Calculated properties

tetragonal Ga1 Li2 P1 Te1 (110) (P4/mmm), slab thickness = 10.1 Å by DFT-PBEsol → surface energy γ 0.34 J/m2
tetragonal tungsten silicide by MACE-MPA-0 (machine-learned potential) → average volume per atom 13.5 Å^3/atom; vs experiment: volume = 13.48 Å³/atom (diffraction)